With LDA, we obtain for TaHfLi2 (Pmm2, orthorhombic) a calculated bandgap energy of 0.0 eV.
With PBE, we obtain for Sc2S3 (C2/m, monoclinic) (+1% strain along [010], no Poisson relaxation) a ⟨dNN⟩ of 2.563 angstrom, a minimum first-shell coordination distance d_min of S of 2.557 angstrom and a distance from sulfur to the furthest atom in its first coordination sphere of 2.649 angstrom.
Calculations on BaK3Se2I (P4/mmm, tetragonal) with rev-vdW-DF2 yield an average electron effective mass of 0.29 m₀.
With r2SCAN, we obtain for spinel Ga2CdO4 a mean atomic volume of 11 Å^3/atom.
Calculations on AlIn2P2Sb (I-4m2, tetragonal) (+1.5% (001) biaxial strain) with LDA yield a mean atomic volume of 26 Å^3/atom.
Calculations on NbP (I4_1md, tetragonal) (+3% strain along [001], no Poisson relaxation) with PET-MAD-S 1.6 (machine-learned potential) yield an elastic strain energy of 10.36 meV atom⁻¹ and a uniaxial tensile stress (negative in compression) of 6.851 GPa.
With LDA, we obtain for Zr3O (R32, rhombohedral) (uniaxial strain ε = -3% along [11-20]) a mean atomic volume of 17 Å^3/atom. In experiments on unstrained Zr3O (R-3c), the volume is 17.83 Å³/atom (diffraction).
With GFN1-xTB (tight binding), we obtain for 24R-SiC (R3m) (+0.5% biaxial strain in the (0001) plane) an orientationally averaged effective hole mass (harmonic average) of 0.917 m₀. In experiments on unstrained SiC (α, P63mc), the hole mass is 1 m_e (weighted average).
Calculations on CsGeI2Br (Pmmm, orthorhombic) (+1% (001) biaxial strain) with PBE yield an average electron effective mass of 0.22 m₀.
With PBEsol, we obtain for rhombohedral BiAgSe2 (uniaxial strain ε = +3.6% along [11-20]) (remark: without LO-TO splitting) a maximum zone-center phonon frequency (no LO-TO splitting) of 154 cm-1.
Calculations on Ni2Zn3Si (Fd-3m) (at 6 GPa) with MACE-MPA-0 (machine-learned potential) yield a mean atomic volume of 12 Å^3/atom.
With LDA+U, we obtain for ZnCoO3 (R-3, rhombohedral) a net magnetic moment μ of 0.2 Bohr magnetons per atom.
With PBE+U, we obtain for Co3Fe2AgO8 (R3m, rhombohedral) a ΔEf of -1.3 eV atom⁻¹.
Calculations on ZrTi2GeO8 (P2) (+1.5% uniaxial strain along [010]) with PBEsol yield a calculated bandgap energy of 2.6 eV.
Calculations on ordered Sc0.5Al0.25In0.25N (Imma, orthorhombic) (at a pressure of 9 GPa) with PBEsol yield a mean atomic volume of 10 Å^3/atom.
Calculations on Si2GeO6 (C222) (+3% biaxial strain in the (100) plane) with PBE0@PBE yield a calculated minimum direct energy gap of 6.795 eV.
Calculations on ordered Sn0.5Si0.25Ge0.25O2 (Pmmm, orthorhombic) with LAK yield an orientationally averaged effective hole mass (harmonic average) of 1.483 m₀.
With PBE+U, we obtain for ordered Na0.25Li0.75VO3 (C2, monoclinic) a ΔEf of -2.4 eV atom⁻¹.
Calculations on Hf3TiO8 (P-4m2) with PBE yield a mean atomic volume of 11 Å^3/atom.
With rev-vdW-DF2, we obtain for TaWS4 (P-6m2) a mean atomic volume of 19 Å^3/atom.
With RPBE, we obtain for orthorhombic NiGe (Pnma, orthorhombic) ([010]–[001] shear strain: +2.25%) a density of states N(E) averaged over approximately EF ± 0.2 eV of 0.296 states/eV per atom.
With PBEsol, we obtain for a 2D form of SnS2 (uniaxial Δa/a0 = +4% at fixed transverse dimensions, with a the shortest lattice vector) a calculated bandgap energy of 1.4 eV.
Calculations on CrMnO4 (Cmmm) (-0.75% uniaxial strain along [100]) with PBE yield a net magnetic moment μ of 0.2 Bohr magnetons per atom. Experiment gives unstrained Mn0.5Cr0.5O2 (alloy, orthorhombically distorted rutile, CaCl2 type, Pnnm) a saturation moment per atom of 0.107 μB.
With HSE06, we obtain for SnCs2BrI5 (I4mm, tetragonal) a calculated bandgap energy of 0.9 eV. Measurements on SnCs2BrI5 (alloy, Fm-3m) find a band gap of 1.38 eV (film, optical absorption edge).